Calculated properties

We ran DFT-HSE06 on the TiAl2Ca3O8(001) surface (P2_1, no. 4) (outermost layer Ca2O2, subsurface 2 O, from the bulk band edges) and found that its ionization energy is 5.44 eV.
We ran r2SCAN+rVV10 on La4N3 (R-3m, no. 166) and found that its energy of formation is -1.39 eV/atom.
When a random alloy of In0.25Gd1.75O3 (Ia-3) is calculated with DFT-r2SCAN, the mean nearest neighbour distances (In–O) is 2.23 Å and the mean nearest neighbour distances (Gd–O) is 2.32 Å.
We ran DFT-HSE06 on Mg at the Ga position (Mg_Ga) in beta-gallium sesquioxide (C2/m, no. 12) (remark: shallow levels aren't counted) and found that its highest stable charge is 1 e and its lowest stable charge is -1 e.
When interstitial H (H_i) in Zn2Ge2AsP3 (C2, no. 5) (in the growth that favours it most) is calculated with r2SCAN with HSE06 band edges, the formation energy with Fermi level in mid gap is 1.84 eV.
We ran DFT-r2SCAN on the (100) surface of Sr6Sc2Al4O15 (C2) (ending in O over O and Al and, on the other side, ending in O over O and SrScO) and found that its mean surface energy is 1.31 J/m², its filled surface states above valence top is 0.97 eV, its empty surface states below conduction bottom is 0.42 eV and its mean tensile surface stress averaged over directions is 0.6 N/m.
We ran r2SCAN+U on a disordered solid solution of LuCr0.25V0.75O3 (Pnma, no. 62) and found that its energy of formation is -3.24 eV/atom.
When interstitial Li (Li_i) in beta-dimagnesium silicide (in the growth that favours it most) is calculated with r2SCAN with HSE06 band edges, the formation energy with Fermi level in mid gap is -0.01 eV.
We ran RPA+ on HSE06's orbitals on interstitial Cr diffusion in diamond-cubic carbon (q=0) (remark: At the highest saddle the closed shell isn't the lowest electronic state; In earlier runs, with structures that HSE06 relaxed itself, its barrier was 2.75 eV, so r2SCAN's may not suit this or the later methods) and found that its migration barrier (in all three dimensions) is 3.09 eV.
We ran r2SCAN+rVV10 on Bi3As (R3m, no. 160) and found that its nearest neighbours (Bi–As) is 2.85 Å and its nearest neighbours (Bi–Bi) is 3.03 Å.
We ran DFT-HSE06 on the tetragonal Ru2Ge3(102) surface (outermost layer Ge, subsurface Ge and 2 Ru, from the bulk band edges) and found that its ionization energy is 4.16 eV.
When the P–N complex (P_Si–N_C) in zinc-blende carborundum is calculated with DFT-r2SCAN, the binding energy (positive if they attract) (N_C(+1) + P_Si(+1) → N_C–P_Si(+2)) is -1.08 eV.
When the cubic quadruple perovskite Mn7BiO12(110) surface (outermost layer 2 O, subsurface O, BiMn3, O, 2 O, 2 O and Mn4O and, on the other side, outermost layer 2 O, subsurface Mn4O) is calculated with DFT-r2SCAN, the mean surface energy is 1.00 J/m² and the mean tensile surface stress averaged over directions is 2.8 N/m.
We ran DFT-r2SCAN on the Ni4Ti3Sb4(001) surface (I-42m, no. 121) (outermost layer half a plane of Ni, subsurface TiSb2) and found that its work function is 4.22 eV.
We ran r2SCAN+U on the FeK2P2O7(100) surface (P-42_1m, no. 113) (outermost layer O, subsurface K) and found that its outer atoms move out from slab middle (O) is -0.09 Å.
We ran r2SCAN+rVV10 with HSE06 band edges on P at the Se position (P_Se) in Rb2Se2 (P-62m, no. 189) (site 2e at 0 0 0.3) and found that its emission width at 300 K (hole capture at charge -1) is 0.40 eV.
We ran DFT-r2SCAN on AuEuAs (P6_3/mmc, no. 194) and found that its theoretical band gap with spin-orbit coupling is 0.00 eV. When AuEuAs (P63/mmc) is measured, the band gap is 0 eV (metallic, no gap).
When Li at the Zn position (Li_Zn) in ZnHg3S4 (P-43m, no. 215) (in the growth that favours it most) is calculated with r2SCAN+rVV10 with HSE06 band edges, the formation energy with Fermi level at valence band top (charge +3) is 1.59 eV, the formation energy with Fermi level at valence band top (charge +2) is 1.04 eV, the formation energy with Fermi level at valence band top (charge +1) is 0.68 eV and the formation energy with Fermi level at valence band top (charge -1) is 0.96 eV.
When the (100) surface of AgNO2 (Imm2) (ending in AgNO2 over AgNO2, from the bulk band edges) is calculated with r2SCAN+rVV10, the electron affinity is 4.37 eV.
When a vacant Ga site (Va_Ga) in Ga4MgO7 (C2/c, no. 15) (site 8f at 0.12 0.44 0.71) is calculated with r2SCAN with HSE06 band edges, the transition level above valence band (+2/+1) is 0.98 eV, the transition level below conduction band (+2/+1) is 3.52 eV, the transition level above valence band (+1/0) is 1.51 eV, the transition level below conduction band (+1/0) is 2.99 eV, the transition level above valence band (0/-1) is 1.63 eV and the transition level below conduction band (0/-1) is 2.87 eV.
We ran DFT-r2SCAN on the CoU(110) surface (I2_13, no. 199) (outermost layer U, subsurface CoU) and found that its surface energy is 2.02 J/m2.
We ran r2SCAN+rVV10 with HSE06 band edges on P at the Si position (P_Si) in orthorhombic silicon(IV) sulfide and found that its emission width at 300 K (hole capture at charge 0) is 0.53 eV.
When Se at the As position (Se_As) in Mg2SrAs2 (P-3m1, no. 164) is calculated with DFT-HSE06 (remark: further charges may be stable), the transition level above valence band (+1/0) is 1.92 eV and the transition level below conduction band (+1/0) is 0.03 eV.
When a neutral vacant Cu site (Va_Cu) in V4Cu3S8 (Cm, no. 8) (site 4b at 0.24 0.24 0.0, Cu-rich) is calculated with DFT-r2SCAN, the unrelaxed formation energy is 0.61 eV and the change of net moment is -1 μB.
When dilute O at the B position (O_B) in CuAl2-type iron hemiboride is calculated with DFT-r2SCAN, the heat of solution at saturation is 3.86 eV, the change of volume is 3.5 Å³ per solute atom and the solute moment is 0.3 μB.
When the Ag6SiF12(11-20) surface (R-3, no. 148) (outermost layer AgF, subsurface Ag) is calculated with DFT-r2SCAN, the outer atoms move out from slab middle (F) is -0.54 Å and the outer atoms move out from slab middle (Ag) is -1.10 Å.
We ran DFT-r2SCAN on an excess electron self-trapped as a small polaron in barium magnesium niobium oxide (P-3m1, no. 164) and found that its trapping energy is 0.15 eV, its level below conduction band is 0.97 eV and its distortion energy is 0.82 eV.
We ran DFT-HSE06 on In on Ga's site next to interstitial Ga in wurtzite GaN (P63mc) and found that its metastable transition level above valence band (+3/+2) is 2.04 eV, its metastable transition level below conduction band (+3/+2) is 1.16 eV, its metastable transition level above valence band (+2/+1) is 1.98 eV and its metastable transition level below conduction band (+2/+1) is 1.22 eV.
We ran DFT-r2SCAN on the Al3Ba4Ge5(10-14) surface (P-6m2, no. 187) (outermost layer AlGe3, subsurface 4 Ba and, on the other side, outermost layer Al2Ge2, subsurface 4 Ba) and found that its mean surface energy is 0.57 J/m² and its mean tensile surface stress averaged over directions is 0.9 N/m.
When the AgDySe2(011) surface (P2_12_12_1, no. 19) (outermost layer Ag, subsurface Se) is calculated with DFT-r2SCAN (remark: 4f levels left out), the empty surface states below conduction bottom is 0.17 eV and the tensile surface stress averaged over directions is -0.3 N/m.
We ran r2SCAN+U on a neutral V vacancy in VP2O7 (P21) (V-rich) and found that its change of net moment is -5 μB.
When the (0001) surface of Mg3Sb2 (P-3m1) (ending in Mg over Sb) is calculated with r2SCAN+rVV10, the outer atoms move out from slab middle (Mg) is -0.22 Å.